Calculated properties

With r2SCAN, we obtain for MnIr6AlB (space group F-43m) a formation enthalpy of -0.35 eV per atom. Calculations on Au4 La2 O2 Ti1 (space group I4/mmm) with r2SCAN yield a formation enthalpy of -1.71 eV per atom. Calculations on As2 Pd3 S6 (space group R3) with rev-vdW-DF2 yield a formation enthalpy of -0.27 eV per atom. Calculations on F6 Ni1 Pd2 (space group Pbca) with r2SCAN+U yield a formation enthalpy of -1.70 eV per atom. Calculations on BaGa4C5 (space group P21/m) with r2SCAN+rVV10 yield a formation enthalpy of -0.21 eV per atom. Calculations on Al1 Be2 N4 P1 (space group Pmn2₁) with r2SCAN+rVV10 yield a formation enthalpy of -1.36 eV per atom. Calculations on O5 Ru2 Zn2 (space group C2/m) with r2SCAN yield a formation enthalpy of -1.05 eV per atom. With r2SCAN, we obtain for Cu2 O6 Ru1 Zr1 (space group P1) a formation enthalpy of -1.67 eV per atom. With r2SCAN+U, we obtain for Ni1 O3 Sr1 Zn1 (space group C2/m) a formation enthalpy of -1.90 eV per atom. Experimentally, O1 Sr1 (Fm-3m) has a formation enthalpy of -592 kJ/mol (298 K, Kubaschewski thermochemical tables). With r2SCAN, we obtain for O1 Sr1 (space group Pm-3m) a formation enthalpy of -2.60 eV per atom. Calculations on Co2 Ge1 Te5 (space group P6₃/mmc) with r2SCAN+rVV10 yield a formation enthalpy of -0.02 eV per atom. With LAK, we obtain for P2 Rb2 Si1 (space group Ibam) a formation enthalpy of -0.61 eV per atom. Calculations on Ga1 O6 V3 (space group Ia-3) with r2SCAN+U yield a formation enthalpy of -2.42 eV per atom. Calculations on Al1 O5 V2 (space group C2/c) with r2SCAN+U yield a formation enthalpy of -2.69 eV per atom. Calculations on Cu1 La2 O5 Y1 (space group Cm) with r2SCAN yield a formation enthalpy of -3.16 eV per atom. With r2SCAN, we obtain for Fe8 Pd1 Rh3 (space group P4/mmm) a formation enthalpy of -0.15 eV per atom.